r2SCAN run on ordered Mg0.5Cd0.25Zn0.25Te [Pmm2, No. 25] finished: a-axis length = 4.515 Å, lattice parameter b = 9.067 Å, length of lattice vector c = 6.404 Å, mass density = 4.667 g/cm³, nearest-neighbor distance averaged over all atoms = 2.732 Å, average distance from Te to its 4 nearest neighbors = 2.773 Å
r²SCAN+D3(BJ) run on GaS [R-3m], -1% uniaxial strain along [0001] finished: a-axis length = 3.588 Å, length of lattice vector c = 22.94 Å, mass density = 3.964 g/cm³, nearest-neighbor distance averaged over all atoms = 2.328 Å, shortest S–neighbor distance in the first coordination shell = 2.328 Å, d_max from S to its first coordination shell = 2.328 Å [experiment: unstrained GaS (3-layer polytype, R-3m): a = 3.605, c = 23.45 Å (powder X-ray diffraction); unstrained GaS (P63/mmc): density 3.86 g/cm³ (298 K)]
HSE06+D3 run on ZrS2 [P63mc] finished: a-axis length = 3.663 Å, length of lattice vector c = 12.13 Å, mass density = 3.661 g/cm³, nearest-neighbor distance averaged over all atoms = 2.556 Å, shortest Zr–neighbor distance in the first coordination shell = 2.556 Å, d_max from Zr to its first coordination shell = 2.556 Å [experiment: ZrS2 (hexagonal, P-3m1): density 3.87 g/cm³]
r2SCAN run on Ba2HgAsSb [P21/m] finished: a-axis length = 8.123 Å, lattice parameter b = 4.766 Å, length of lattice vector c = 10.00 Å, mass density = 6.008 g/cm³, nearest-neighbor distance averaged over all atoms = 2.873 Å, conventional unit cell angle β = 106.5 degrees
r²SCAN+D3(BJ) run on tin(IV) sulfide [R-3m, No. 166], ε_biax = -0.8% in the (0001) plane finished: a-axis length = 3.630 Å, length of lattice vector c = 53.91 Å, mass density = 4.441 g/cm³, nearest-neighbor distance averaged over all atoms = 2.561 Å, shortest Sn–neighbor distance in the first coordination shell = 2.561 Å, d_max from Sn to its first coordination shell = 2.561 Å [experiment: unstrained SnS2 (rhombohedral R-3m): a = 3.64, c = 53 Å; unstrained SnS2 (α): density 4.5 g/cm³]
PBEsol run on Ca2HgNSb [P4/mmm] finished: a-axis length = 4.835 Å, length of lattice vector c = 4.524 Å, mass density = 6.539 g/cm³, nearest-neighbor distance averaged over all atoms = 2.534 Å
r2SCAN run on wurtzite CdS [P63mc], -0.5% uniaxial strain along [1-100] finished: a-axis length = 4.155 Å, length of lattice vector c = 6.781 Å, mass density = 4.716 g/cm³, nearest-neighbor distance averaged over all atoms = 2.545 Å, shortest S–neighbor distance in the first coordination shell = 2.545 Å, d_max from S to its first coordination shell = 2.551 Å [experiment: unstrained CdS (hexagonal, P63mc): density 4.82 g/cm³ (298 K); unstrained CdS (wurtzite, P63mc): a = 4.135, c = 6.749 Å (298 K)]
r²SCAN+D3(BJ) run on lithium fluorosulfonate [C2/m, No. 12], ε_biax = -0.75% in the (001) plane finished: a-axis length = 8.378 Å, lattice parameter b = 7.419 Å, length of lattice vector c = 4.703 Å, mass density = 2.410 g/cm³, nearest-neighbor distance averaged over all atoms = 1.536 Å, shortest F–neighbor distance in the first coordination shell = 1.570 Å [experiment: LiSO3F (C2/m): a = 8.54, b = 7.62, c = 4.98 Å (crystal structure determination, on the paper's own axes)]
PBEsol run on calcium bismuthide [P-3m1, No. 164] finished: a-axis length = 5.308 Å, length of lattice vector c = 6.920 Å, mass density = 5.292 g/cm³, nearest-neighbor distance averaged over all atoms = 3.203 Å
r²SCAN+D3(BJ) run on Hf3SSe2Te3 [P3m1, No. 156], ε_biax = -3% in the (0001) plane finished: a-axis length = 3.714 Å, length of lattice vector c = 19.69 Å, mass density = 7.824 g/cm³, nearest-neighbor distance averaged over all atoms = 2.712 Å, shortest Te–neighbor distance in the first coordination shell = 2.837 Å, d_max from Te to its first coordination shell = 2.870 Å
r2SCAN run on Cd3SnSSe3 [R3m, No. 160], external pressure of 1.5 GPa finished: a-axis length = 4.011 Å, length of lattice vector c = 39.28 Å, mass density = 6.598 g/cm³, nearest-neighbor distance averaged over all atoms = 2.811 Å, shortest S–neighbor distance in the first coordination shell = 2.748 Å, d_max from S to its first coordination shell = 2.767 Å
r2SCAN run on NiRhLa2B2N2 [P-4m2, No. 115] finished: a-axis length = 3.774 Å, length of lattice vector c = 7.567 Å, mass density = 7.535 g/cm³, nearest-neighbor distance averaged over all atoms = 1.909 Å
PBEsol run on AlHgSBr [P3m1, No. 156] finished: a-axis length = 3.621 Å, length of lattice vector c = 9.454 Å, mass density = 5.253 g/cm³, nearest-neighbor distance averaged over all atoms = 2.602 Å, average Br nearest-neighbor distance = 2.237 Å
r2SCAN run on ordered NbGa0.5Al1.5 [R-3m, No. 166], external pressure of 6 GPa finished: a-axis length = 5.062 Å, length of lattice vector c = 12.19 Å, mass density = 6.196 g/cm³, nearest-neighbor distance averaged over all atoms = 2.650 Å, shortest Al–neighbor distance in the first coordination shell = 2.503 Å, d_max from Al to its first coordination shell = 2.531 Å
HSE06 run on InY5N6 [P2/m, No. 10] finished: a-axis length = 5.940 Å, lattice parameter b = 3.431 Å, length of lattice vector c = 8.364 Å, mass density = 6.269 g/cm³, nearest-neighbor distance averaged over all atoms = 2.404 Å, conventional unit cell angle β = 90.48 degrees
r2SCAN run on AgCu2PS4 [I-42m] finished: a-axis length = 5.503 Å, length of lattice vector c = 9.731 Å, mass density = 4.442 g/cm³, nearest-neighbor distance averaged over all atoms = 2.192 Å